Calculated properties

compound	symmetry	case	method	volume [Å³ per atom]	experiment
AlCu	Cmmm	-	HISS	15.1	AlCu (C2/m): volume = 14.03 Å³/atom (diffraction)
BaMgPd2	R-3m	-	PBEsol	24.2	-
BaMgAlSn2	I-4m2	-	MS2	27.9	-
Hf3TiC2N2	P-6m2	-	HSE06	11.5	-
TaIr	Cmcm	-	LDA	15.8	TaIr (Pmma): volume = 15.47 Å³/atom (diffraction)
W2Al	I4/mcm	-	PBEsol	15.1	-
Y2Pd2Ge	Immm	-	MACE-MPA-0 (machine-learned potential)	21.0	-
Pb3GeS4	R-3m	-	PET-MAD-S 1.6 (machine-learned potential)	25.0	-
Y5Ge2O12	C2/m	-	PBEsol	12.5	-
tetragonal perovskite SnTiO3	-	-	r²SCAN	13.2	-
Pb2CdSn2S5	R-3m	+0.75% biaxial strain in the (0001) plane	r²SCAN	24.7	-
BaZnCd3	I4mm	-	vdW-DF2	28.4	-
PtClBr3	Cc	-	r²SCAN+D3(BJ)	27.0	-
In3AlN3Sb	Cm	-	PBEsol	17.5	-
Cd3SeC3	P-6m2	-	optB88-vdW	17.3	-
Sr2LaNbO6	C2/m	-	AM05	15.0	-
CaMgCd2O4	Cmmm	-	PBEsol	12.3	-
Cs4SiCN4	C2/m	-	PBEsol	25.5	-
Mg4SSe3	Pm-3m	-1.6% uniaxial strain along [110]	optPBE-vdW	20.0	-
GaAl2P3	P3m1	-0.8% uniaxial strain along [0001]	GFN1-xTB (tight binding)	21.7	-
BaYNO	P4/mmm	-	TM	18.0	-
MgYPt2	Fm-3m	-	PET-OMAD-S (machine-learned potential)	18.3	-
InGa3AlSb5	Imm2	-	r²SCAN+D4	29.8	-
beta-TaNO	P2_1/c	-	PET-MAD-S 1.6 (machine-learned potential)	10.7	volume = 10.66 Å³/atom (diffraction)
MgTiO3	Cmcm	-	MACE-MPA-0+D3(BJ) (machine-learned potential)	9.7	MgTiO3 (R-3): volume = 10.25 Å³/atom (diffraction)
lithium nitride	Pm-3m	-2% uniaxial strain along [001]	BEEF-vdW	14.2	unstrained Li3N (P6/mmm): volume = 11.36 Å³/atom (diffraction)
MgRuRhSi	F-43m	-	SCAN	12.9	-
Sc2NiAl	P4/mmm	-	MS0	17.5	-
Li3YSc2S3Te3	P31m	-	PBEsol	24.0	-
NaLiMgS2	P3m1	-	PBEsol	19.2	-
Sc3As2S	P-3m1	-	SevenNet-l3i5 (machine-learned potential)	19.9	-
K2TaNbO6	Imm2	+2% biaxial strain in the (010) plane	r²SCAN	13.2	-